Calculated properties

Formula & Space group & Case & Functional & Remark & Calculated E_g (direct) [eV] & measured \\
\hline
chalcopyrite copper gallium selenide & - & +1% strain along [001], no Poisson relaxation & PBE+D3(BJ) & doubtful: the gap is so narrow that the bands may be crossed or inverted & 0.136 & unstrained CuGaSe2 (chalcopyrite, I-42d): band gap = 1.63 eV (298 K, one of two listed values) \\
Ge3Si5 & Cmm2, no. 35 & +1.6% [010] uniaxial strain & GW (G₀W₀@PBEsol) & - & 0.765 & - \\
ScGe2SbTe5 & P3m1, no. 156 & (0001) biaxial strain, ε = -1.6% & B3LYP & doubtful: the step to a band edge, which was taken from another method's bands, may not hold here & 1.145 & - \\
rock-salt germanium monotelluride & - & - & DFT-LDA & doubtful: the gap is so narrow that the bands may be crossed or inverted & 0.093 & - \\
ZrOSe & F-43m, no. 216 & in the unit cell of ZrOS & GW (G₀W₀@PBE) & - & 1.828 & - \\
ZrHf2O6 & P-3m1, no. 164 & - & HSE06@PBE & - & 5.571 & - \\
AlSb & F-43m & -2.4% uniaxial strain along [110] & GW (G₀W₀@PBE) & - & 2.240 & unstrained AlSb (zincblende, F-43m): smallest direct gap = 2.22 eV \\
W2S3Se & P-6m2, no. 187 & - & GFN1-xTB (tight binding) & - & 1.413 & - \\
InAlGa2O6 & R3, no. 146 & - & HSE06@PBE & - & 4.389 & - \\
HfPbBa2O6 & P4/mmm, no. 123 & - & HSE06 hybrid DFT & - & 2.714 & - \\
ellisite (Tl3AsS3) & - & at a pressure of 2 GPa & GW (G₀W₀@PBEsol) & - & 1.282 & - \\
HgPbSeTe & P63mc, no. 186 & (0001) biaxial strain, ε = +2.4% & GW (G₀W₀@PBE) & - & 0.707 & - \\
InAl2N3 & Cc & +1.5% biaxial strain in the (010) plane, other dimensions held & PBE0@PBE & - & 3.707 & - \\
cubic perovskite lead metastannate & - & - & GLLB-SC & - & 4.698 & PbSnO3 (Fd-3m): band gap = 2.8 eV (powder, UV-vis diffuse reflectance) \\
BiSbNb2Cl16 & C2 & +3% uniaxial strain along [010] & HSE06@PBE & - & 2.761 & - \\
tellurium trioxide & R-3c, no. 167 & - & DFT (PBE) & - & 1.371 & - \\
ScSrLi3Te4 & P-43m, no. 215 & - & r2SCAN meta-GGA & - & 2.401 & - \\
Zn2CaP2 & P-3m1, no. 164 & (10-10)-plane biaxial strain: +3%, cell clamped out of plane & PBE0 & - & 2.538 & - \\
SnHfMg4O8 & C2/m, no. 12 & - & HSE06+D3(BJ) & - & 4.867 & - \\
SnGeSiS6 & Cc & - & LAK & - & 2.632 & - \\
antimony tritelluride & Pnma, no. 62 & +1.2% [001] uniaxial strain & PBE+D3(BJ) & - & 0.418 & - \\
cubic NaTaO3 & Pm-3m & +3% biaxial strain in the (001) plane & DFT (PBE) & - & 2.977 & unstrained NaTaO3 (perovskite, Pnma): band gap = 4.0 eV (approximate) \\
SnSi6C7 & R3m, no. 160 & [0001], [1-100] shear strain component = +4.5% & DFT-LDA & - & 2.217 & - \\
LaOBiS2 & - & sheet, +1.6% biaxial strain in its plane & DFT-LDA & - & 0.861 & - \\